A15 SnV3, Rh at the Sn position, doped with 12.5% rhodium
functional: r2SCAN+D3(BJ)-ATM
density of states within about 0.4 eV of the Fermi level: 1.151 states/eV per atom

CsCl-type InPd, Mn at the In position, 1 in every 16 substituted
functional: r²SCAN
remark: doubtful
substitution energy: -0.07 eV

HgP2 (Cm, no. 8)
functional: PET-OMat-S (machine-learned potential)
bulk modulus: 19 GPa

PbSnLa4O10 (P2/m, no. 10)
functional: r2SCAN+D3(BJ)
hole mass (harmonic mean over directions): 1.862 m_e

(100) Sn6Au2Pd surface (C2/m, no. 12), film thickness 10.1 Å
functional: HSE12s
work function: 4.45 eV

Co5MoTi6 (Immm, no. 71)
functional: PBEsol+DMFT
largest lasting moment of a d shell in the paramagnet: 0.386 μB
largest instantaneous moment of a d shell: 1.685 μB
mass enhancement of the quasiparticles: 1.501

(010) W3Nb4 surface (Cm, no. 8), film thickness 8.0 Å
functional: PBEsol
surface energy: 3.38 J/m²

Pt9Ti2Ge (P4/mmm, no. 123)
functional: MGGAC
remark: doubtful: the average over energy may be far from the value at the Fermi level itself, and can even change the other way
density of states within about 0.4 eV of the Fermi level: 0.456 states/eV per atom

GaIn6N7 (R-3, no. 148), Y at the In position, 1 in every 12 substituted
functional: HSE06
calculated widest gap near the Fermi level: 1.380 eV
calculated gap between filled and empty levels: 1.380 eV

C40 CrSi2, Au at the Cr position, 1 in every 9 substituted
functional: vdW-DF-cx
net spin moment of the cell: 1 μB
largest spin moment on one atom: 0.348 μB

(100) RhSbO4 surface (I4_1md, no. 109), film thickness 9.8 Å
functional: HSE06
remark: doubtful: it includes the strain energy of another functional's geometry
surface energy: 1.42 J/m²

MgTiFe4 (F-43m), neutral Ti-on-Mg antisite, 24-atom cell
functional: r²SCAN
remark: doubtful
density of states within about 0.4 eV of the Fermi level: 0.650 states/eV per atom
spin polarisation near the Fermi level: -35.17 %
net spin moment of the cell: 28.52 μB
largest spin moment on one atom: 2.526 μB

Co2B (I4/mcm, no. 140)
functional: r2SCAN+rVV10
density of states within about 0.4 eV of the Fermi level: 0.652 states/eV per atom
spin polarisation near the Fermi level: -60.30 %
largest spin moment on one atom: 1.444 μB
lab value: ordered moment = 0.8 μB (tetragonal CuAl2-type, for Co)

Fe3CoMn2 (P-3m1, no. 164)
functional: PBEsol
energy of formation: 0.10 eV per atom

SrCa2LaIr (P2/m), Fe substituting for Ir, 1 in 6
functional: r²SCAN
remark: doubtful
net spin moment of the cell: 3.2 μB

VNb2TaS10 (Pm, no. 6)
functional: r2SCAN+D3(BJ)
hole mass (harmonic mean over directions): 1.601 m_e